Calculated properties

In experiments on NbCo2 (Fd-3m), a = 6.758 Å (C15 Cu2Mg type).
Q: What does GGA-PBEsol give for NbCo2 in Fd-3m?
A: The cell parameter a is 6.646 Å, the mass per unit volume is 9.540 g/cc, the ⟨dNN⟩ is 2.485 Å and the average distance between Co and its 6 nearest neighbours is 2.350 Å.

Task: estimate the r2SCAN meta-GGA result for InGa₂PAs₂ in Imm2.
Answer: cell parameter a 4.044 Å, b-axis lattice constant 4.059 Å, lattice constant c 17.32 Å, mass per unit volume 5.082 g/cc and ⟨dNN⟩ 2.454 Å

Task: estimate the r2SCAN meta-GGA result for the cobalt silicide Co₃Si in Pm3̄m (under biaxial strain of +1.5% in the (111) plane) (remark: doubtful: the run may have ended in a false, metastable or unconverged electronic or spin state).
Answer: cell parameter a 3.511 Å, mass per unit volume 7.874 g/cc, ⟨dNN⟩ 2.441 Å, minimum first-shell distance around Co 2.441 Å and εzz (z normal to the (111) plane) -3.596 %

Q: What does HSE06 hybrid DFT give for the sodium lithium tantalum sulfide NaLiTa₂S₄ in P3̄m1?
A: The cell parameter a is 3.352 Å, the lattice constant c is 13.56 Å, the mass per unit volume is 6.542 g/cc and the ⟨dNN⟩ is 2.531 Å.

Task: estimate the r2SCAN meta-GGA result for the magnesium zinc oxide MgZn₂O₃ in Cc.
Answer: cell parameter a 5.576 Å, b-axis lattice constant 9.649 Å, lattice constant c 5.587 Å, mass per unit volume 4.763 g/cc, ⟨dNN⟩ 1.965 Å and conventional unit cell angle β 109.6 degrees

When YCuO2 (P63/mmc) is measured, a = 3.522, c = 11.42 Å (powder).
Q: What does GGA-PBEsol give for 2H-YCuO₂ in P6₃/mmc?
A: The cell parameter a is 3.512 Å, the lattice constant c is 11.29 Å, the mass per unit volume is 5.082 g/cc and the ⟨dNN⟩ is 1.921 Å.

Task: estimate the r2SCAN meta-GGA result for intermetallic Sc₂MoAl₃ in R3̄m.
Answer: cell parameter a 5.355 Å, lattice constant c 13.08 Å, mass per unit volume 4.093 g/cc and ⟨dNN⟩ 2.809 Å

As measured, unstrained AgAlS2 (chalcopyrite, I-42d) has a density of 3.94 g/cm³.
Task: estimate the r2SCAN meta-GGA result for the silver aluminum sulfide AgAlS₂ in R3̄m (under biaxial strain of +2% in the (0001) plane).
Answer: cell parameter a 3.596 Å, lattice constant c 21.71 Å, mass per unit volume 4.077 g/cc, ⟨dNN⟩ 2.374 Å, minimum first-shell distance around Al 2.430 Å and maximum distance from Al to its first-shell neighbors 2.430 Å

Experimentally, SiSe2 (phase not stated) at ambient pressure has a density of 3.665 g/cm³.
Q: What does r2SCAN+D3(BJ) give for SiSe₂ in Ibam (P = 6 GPa)?
A: The cell parameter a is 5.524 Å, the b-axis lattice constant is 8.612 Å, the lattice constant c is 5.652 Å, the mass per unit volume is 4.595 g/cc and the ⟨dNN⟩ is 2.257 Å.

Q: What does r2SCAN meta-GGA give for the magnesium zinc telluride MgZnTe₂ in Pmc2₁ (under biaxial strain of -1.2% in the (100) plane)?
A: The cell parameter a is 4.475 Å, the b-axis lattice constant is 7.634 Å, the lattice constant c is 7.206 Å, the mass per unit volume is 4.653 g/cc, the ⟨dNN⟩ is 2.678 Å and the minimum first-shell distance around Mg is 2.768 Å.

Task: estimate the r2SCAN meta-GGA result for Li₂Hg₂PSb in R3m (-1% [11̄00] uniaxial strain).
Answer: cell parameter a 4.506 Å, lattice constant c 22.26 Å, mass per unit volume 7.174 g/cc, ⟨dNN⟩ 2.673 Å, minimum first-shell distance around Hg 2.616 Å and maximum distance from Hg to its first-shell neighbors 3.148 Å

Q: What does HSE06 hybrid DFT give for Cd3Zn2Se3STe in Cm (-1% uniaxial strain along [010])?
A: The cell parameter a is 22.16 Å, the b-axis lattice constant is 4.184 Å, the lattice constant c is 5.987 Å, the mass per unit volume is 5.369 g/cc, the ⟨dNN⟩ is 2.517 Å and the minimum first-shell distance around Cd is 2.557 Å.

Task: estimate the r2SCAN meta-GGA result for InGa₂BSb₄ in Pm (under biaxial strain of +1% in the (001) plane).
Answer: cell parameter a 7.481 Å, b-axis lattice constant 4.281 Å, lattice constant c 7.444 Å, mass per unit volume 5.592 g/cc, ⟨dNN⟩ 2.516 Å and minimum first-shell distance around In 2.735 Å

Q: What does r2SCAN meta-GGA give for the yttrium scandium indium nitride Y₂ScInN₄ in P4/mmm (under biaxial strain of +1.5% in the (001) plane)?
A: The cell parameter a is 4.836 Å, the lattice constant c is 4.700 Å, the mass per unit volume is 5.946 g/cc, the ⟨dNN⟩ is 2.350 Å, the minimum first-shell distance around In is 2.350 Å and the maximum distance from In to its first-shell neighbors is 2.418 Å.

Q: What does r2SCAN meta-GGA give for Sc₄SbTe₄ in C2/m (-1% [001] uniaxial strain)?
A: The cell parameter a is 13.81 Å, the b-axis lattice constant is 4.148 Å, the lattice constant c is 10.09 Å, the mass per unit volume is 5.374 g/cc, the ⟨dNN⟩ is 2.910 Å and the minimum first-shell distance around Te is 2.896 Å.

Measurements on Cu2CoSiS4 (I-42m) find a = 5.27, c = 10.327 Å (stannite, 300 K) and a density of 3.9764 g/cm³ (tetragonal, calculated from X-ray cell).
Q: What does r2SCAN meta-GGA give for Cu₂CoSiS₄ in I4̄2m (remark: not the ground state)?
A: The cell parameter a is 5.195 Å, the lattice constant c is 10.42 Å, the mass per unit volume is 4.043 g/cc and the ⟨dNN⟩ is 2.205 Å.

Q: What does GGA-PBEsol give for intermetallic Pt₄Pd₆LiAu in I4/mmm?
A: The cell parameter a is 3.882 Å, the lattice constant c is 23.39 Å, the mass per unit volume is 15.29 g/cc and the ⟨dNN⟩ is 2.743 Å.

Q: What does r2SCAN meta-GGA give for CaAgCuSi2 in I-4m2 (at 1.5 GPa)?
A: The cell parameter a is 4.122 Å, the lattice constant c is 10.19 Å, the mass per unit volume is 5.136 g/cc, the ⟨dNN⟩ is 2.543 Å, the minimum first-shell distance around Ca is 3.134 Å and the maximum distance from Ca to its first-shell neighbors is 3.276 Å.

Q: What does r2SCAN meta-GGA give for the tin silicide SnSi₅ in P3m1 (under biaxial strain of +3% in the (0001) plane)?
A: The cell parameter a is 4.095 Å, the lattice constant c is 9.670 Å, the mass per unit volume is 3.064 g/cc, the ⟨dNN⟩ is 2.404 Å, the minimum first-shell distance around Si is 2.346 Å and the maximum distance from Si to its first-shell neighbors is 2.604 Å.

Q: What does r2SCAN meta-GGA give for NbMo2 in Cmcm (at 4 GPa)?
A: The cell parameter a is 3.177 Å, the b-axis lattice constant is 13.54 Å, the lattice constant c is 4.489 Å, the mass per unit volume is 9.798 g/cc, the ⟨dNN⟩ is 2.711 Å and the minimum first-shell distance around Nb is 2.750 Å.

In experiments on Mo2N (phase not stated) at ambient pressure, the density is 9.46 g/cm³.
Q: What does r2SCAN meta-GGA give for the molybdenum nitride Mo₂N in R3̄m (P = 4 GPa)?
A: The cell parameter a is 2.869 Å, the lattice constant c is 14.92 Å, the mass per unit volume is 9.649 g/cc, the ⟨dNN⟩ is 2.138 Å, the minimum first-shell distance around N is 2.138 Å and the maximum distance from N to its first-shell neighbors is 2.138 Å.

Q: What does HSE06 hybrid DFT give for B₄PAs₂Sb in R3m (under biaxial strain of -0.5% in the (112̄0) plane)?
A: The cell parameter a is 3.403 Å, the lattice constant c is 33.38 Å, the mass per unit volume is 5.129 g/cc, the ⟨dNN⟩ is 2.039 Å, the minimum first-shell distance around P is 1.920 Å and the maximum distance from P to its first-shell neighbors is 2.063 Å.

Q: What does r2SCAN+D3(BJ) give for PCl₃ in P1̄ (remark: doubtful)?
A: The cell parameter a is 5.800 Å.

Q: What does r2SCAN meta-GGA give for intermetallic Ti₃Ru₂Ir in P4/mmm?
A: The cell parameter a is 3.086 Å, the lattice constant c is 9.165 Å, the mass per unit volume is 10.23 g/cc and the ⟨dNN⟩ is 2.652 Å.